[rMS-RPBEl] full-Heusler TiMn2Al, In on the Al site, on 1 of 8 sublattice sites (remark: doubtful): mean density of states in a window of roughly ±0.4 eV centred on EF = 0.563 states/eV per atom, spin polarization around the Fermi energy = -76.75 %, net spin magnetization integrated over the cell = 23.85 μ_B, maximum local spin moment = 1.976 μ_B
[r²SCAN] K2BaMgP2O8 in P-3m1, #164, Bi on the P site, on 1 of 6 sublattice sites: lattice parameter along the a axis = 5.536 angstrom, lattice constant c = 7.296 angstrom, average of the 4 shortest interatomic distances from the doping site = 1.969 angstrom, ΔV_atom/V_atom = 5.015 %
[optPBE-vdW] Cr2Te2BrI, two-dimensional structure (remark: doubtful): E_vac − EF = 5.6 eV
[r²SCAN+rVV10] Fe5Co2Pt2Ni in P4mm, #99, (110) face, d_slab = 5.7 Å (remark: doubtful: it includes the strain energy of another functional's geometry): specific surface energy = 2.6 J/m²
[r²SCAN] CaGa4O7 in C2/c, Hg substituting for Ga (site 2 of 2), 1 in 8: ΔE_sub = 6.4 eV
[vdW-DF-cx] Y3AgAl3Ge2 in P-62m, #189, (10-10) face, d_slab = 18.1 Å (remark: doubtful: it includes the strain energy of another functional's geometry): specific surface energy = 1.4 J/m²
[HSE06] Nb3Mo13 in Amm2, #38, neutral C interstitial, 32 atoms per supercell: mean density of states in a window of roughly ±0.4 eV centred on EF = 0.435 states/eV per atom
[PBEsol] Sr4GeTeI2 in P2/m, #10: calculated HOMO-LUMO gap = 0.017 eV, calculated largest energy gap near the Fermi level = 0.272 eV
[r²SCAN] Y6CSe5 in C2/m, #12, (010) face, d_slab = 11.9 Å: nearest-neighbor distance averaged over all atoms = 2.649 angstrom, z_max − z_min of the slab's atomic positions = 10.26 angstrom, smallest interatomic separation = 2.402 angstrom
[PBEsol] Bi3Te2Se2 in C2/m, #12, (110) face, d_slab = 12.5 Å: mean density of states in a window of roughly ±0.2 eV centred on EF = 0.390 states/eV per atom
[SG4] Fe4TiSi3 in P4/mmm, #123, neutral Si antisite on the Ti site, supercell size: 32 atoms, reference: pure elements: defect formation energy = 0.7 eV
[HSE06] Cs4RuO4 in I4/m, #87, (100) face, d_slab = 8.5 Å (remark: not the ground state): calculated electronic band gap = 1.5 eV
[LDA] Pb4SnS5 in I4/m, #87 (remark: doubtful: it includes the strain energy of another functional's geometry): formation energy = -0.6 eV atom⁻¹
[PET-OMat-S (machine-learned potential)] anti-PbCl2-type dicesium sulfide: volume = 42 A^3/atom [expt.: volume = 39.93 Å³/atom (diffraction)]
[PBEsol] cubic zinc monoselenide, B on the Zn site, on 1 of 16 sublattice sites: ΔE_sub = 3.4 eV
[HSE06] CaLa13Zr2 in Amm2, #38, dopants close together (remark: doubtful: it includes the strain energy of another functional's geometry): binding energy Eb of the defect pair (negative for attraction) = -0.202 eV
[r²SCAN] Na3TaS4 in I-42m, (100) surface, 15.4 Å film: specific surface energy = 0.4 J/m²
[HSE06] BaMg2AgSi in I4mm, #107, (100) face, d_slab = 6.8 Å (remark: doubtful: it includes the strain energy of another functional's geometry): specific surface energy = 0.9 J/m²
[PBEsol] RuIr in P-6m2, #187: calculated electronic band gap = 0.0 eV
[PET-OMat-S (machine-learned potential)] TaMnB4 in P6/mmm, #191, Cu on the Mn site, on 1 of 8 sublattice sites: ΔE_sub = 2.3 eV
[r²SCAN] Au3In2Bi2 in C2/m, #12: volume = 25 A^3/atom
[HSE06] CoPtNi3Al3 in Pm, #6, neutral missing Al atom (site 1 of 3), 24 atoms per supercell: mean density of states in a window of roughly ±0.4 eV centred on EF = 0.406 states/eV per atom
[r²SCAN] In2V2O7 in C2/m: bulk modulus B0 = 150 GPa
[HSE06] Sr3Al2SnGe in Imm2, #44, neutral Al antisite on the Sn site, 35 atoms per supercell: mean density of states in a window of roughly ±0.4 eV centred on EF = 0.239 states/eV per atom
[HISS] CoPt3Ni2Al5Cd in C2/m, #12, dopants close together (remark: not the ground state): mean density of states in a window of roughly ±0.4 eV centred on EF = 0.219 states/eV per atom, spin polarization around the Fermi energy = -1.97 %, net spin magnetization integrated over the cell = 4.57 μ_B, maximum local spin moment = 1.809 μ_B
[LDA] ordered SnS1.5Te0.5 in P3m1, #156, Al on the Sn site (next to 3 S and 3 Te), on 1 of 8 sublattice sites (remark: doubtful: it includes the strain energy of another functional's geometry): ΔE_sub = -1.5 eV
[PBEsol] CsCl-type thorium monoselenide, (110) face, d_slab = 15.3 Å: E_vac − EF = 2.7 eV
[rVV10] CdSnO2 in P2_1/m, #11, Tl on the Sn site (site 1 of 2), on 1 of 8 sublattice sites: calculated largest energy gap near the Fermi level = 0.766 eV, calculated HOMO-LUMO gap = 0.000 eV
[HSE06] V3Mo in Immm, (010) surface, 12.8 Å film: mean density of states in a window of roughly ±0.2 eV centred on EF = 1.017 states/eV per atom
[HSE06+D3(BJ)] Pt3NiSe8 in R-3m, #166: mean density of states in a window of roughly ±0.4 eV centred on EF = 0.120 states/eV per atom
[r²SCAN+rVV10] SrMg2CrN4 in Pmn2_1, #31, (110) face, d_slab = 8.8 Å: VBM depth below vacuum = 2.9 eV
[HSE06] Ac2CoSnO6 in C2/m, #12, neutral missing Ac atom, supercell size: 30 atoms, reference: pure elements (remark: not the ground state; doubtful: it includes the strain energy of another functional's geometry): defect formation energy = 9.8 eV